| Compound | Space group | System | Theory | Remark | Result | experiment |
|---|---|---|---|---|---|---|
| YLaCu | Cmcm | - | MACE-MPA-0 (machine-learned potential) | doubtful: it relaxed to a cell whose proportions differ from the given one's by over 8% | Voigt–Reuss–Hill shear modulus 18.58 GPa; E_VRH 48.95 GPa; Voigt-Reuss-Hill Poisson ratio ν_VRH 0.317; polycrystalline longitudinal sound velocity 3.442 km s⁻¹; shear sound speed (polycrystalline) 1.781 km s⁻¹; elastic-constant Debye temperature TD 196.6 K | - |
| ZnMg | R-3m | - | DFT-LDA | - | theoretical band-gap energy 0.0 eV | ZnMg (phase not stated): band gap 0 eV (metallic, no gap) |
| luzonite-type In0.25Ga0.75As | - | - | HSE06 hybrid DFT | - | mean atomic volume 24 Å3/atom | - |
| anticotunnite lithia | - | - | r2SCAN meta-GGA | - | minimum optical phonon frequency ω_min at the Γ point (imaginary modes negative) 158.8 cm⁻¹; mean high-frequency relative permittivity 2.867; polarization-averaged long-wavelength refractive index 1.693 | Li2O (Fm-3m): electronic permittivity 2.68 (infrared reflectivity); Li2O (antifluorite (C1), Fm-3m): refractive index 1.644 (at 589 nm) |
| BiMgCaCl | R-3m | - | DD-r2SCANH+SOC | - | theoretical minimum direct energy gap 1.996 eV | - |
| ordered Sr0.5Ca0.5I2 | P2/m | - | rVV10 | - | minimum optical phonon frequency ω_min at the Γ point (imaginary modes negative) 37.74 cm⁻¹ | - |
| Bi3Ru2Co4Mn3 | Imm2 | - | GGA-PBEsol | - | mean atomic volume 15 Å3/atom | - |
| Hf3Si2 | P4/mbm | biaxial ε∥ = -1%, (110) plane | MACE-MPA-0 (machine-learned potential) | without LO-TO splitting | highest Γ-point phonon frequency 354 cm⁻¹ | - |
| AlB3N4 | P-4m2 | - | GGA-PBEsol | - | theoretical band-gap energy 3.1 eV | - |
| Fe4Mo | I4/m | - | GGA-PBEsol | - | mean atomic volume 12 Å3/atom | - |
| half-Heusler PtHfGe | F-43m | [001] axis strained by +3.6%, remaining dimensions unchanged | GGA-PBEsol | - | theoretical minimum direct energy gap 0.952 eV | - |
| Zr2HfSc | Cmmm | - | OFR2 | doubtful: it includes the strain energy of another functional's geometry | heat of formation 0.0 eV per atom | - |
| PbSiGe6 | I-4 | - | DFT-LDA | - | bulk modulus 67 GPa | - |
| LaHBr2 | R3m | on the lattice of LaHCl2 | PET-MAD-S 1.6+D3(BJ) (machine-learned potential) | - | minimum optical phonon frequency ω_min at the Γ point (imaginary modes negative) 110.6 cm⁻¹ | - |
| ordered Cd0.25Zn0.75S | Amm2 | - | evGW@r2SCAN | - | theoretical band-gap energy 3.6 eV | Cd0.25Zn0.75S (alloy, P63mc): band gap 3.2 eV (film, optical absorption) |
| ScCuSe2 | P4/mmm | - | PET-OMat-S (machine-learned potential) | - | Voigt–Reuss–Hill shear modulus 28.39 GPa; E_VRH 75.85 GPa; elastic stiffness constant C11 119.5 GPa; elastic stiffness constant C12 55.11 GPa; elastic stiffness constant C13 50.59 GPa; elastic stiffness constant C33 143.8 GPa | - |
| 3R-molybdenum(IV) selenide | - | uniaxial strain ε = -3% along [11-20] | GFN1-xTB (tight binding) | doubtful: it relaxed to a cell whose proportions differ from the given one's by over 8% | minimum optical phonon frequency ω_min at the Γ point (imaginary modes negative) 130.1 cm⁻¹ | - |
| BiBaK | F-43m | - | GGA-PBEsol | doubtful | static dielectric constant 10 | - |
| ordered Sr0.25Ca0.75Ge | Cm | uniaxial strain ε = +2% along [100] | r2SCAN meta-GGA | - | theoretical band-gap energy 0.0 eV | - |
| ordered Sc0.25In0.25Al0.5N | C2/m | - | GGA-PBEsol | - | mean atomic volume 10 Å3/atom | - |
| AlZn2Ta | P4/mmm | - | HSE06 hybrid DFT | - | elastic stiffness constant C33 240.8 GPa; elastic stiffness constant C44 102.9 GPa; Voigt-Reuss-Hill Poisson ratio ν_VRH 0.224; polycrystalline longitudinal sound velocity 5.308 km s⁻¹; shear sound speed (polycrystalline) 3.167 km s⁻¹; elastic-constant Debye temperature TD 421.8 K | - |
| 9R-barium ruthenium trioxide | R-3m | - | vdW-DF3-opt1 | doubtful: the average over energy may be far from the value at the Fermi level itself, and can even change the other way | average DOS within approximately ±0.4 eV of the Fermi level 0.601 states/eV per atom | - |
| YBa | P63/mmc | - | GGA-PBEsol | doubtful | mean Fermi velocity ⟨vF⟩ 2.473 10⁵ m/s | - |
| Be2HgSSe2 | Cmc21 | - | r2SCAN meta-GGA | - | mean atomic volume 19 Å3/atom | - |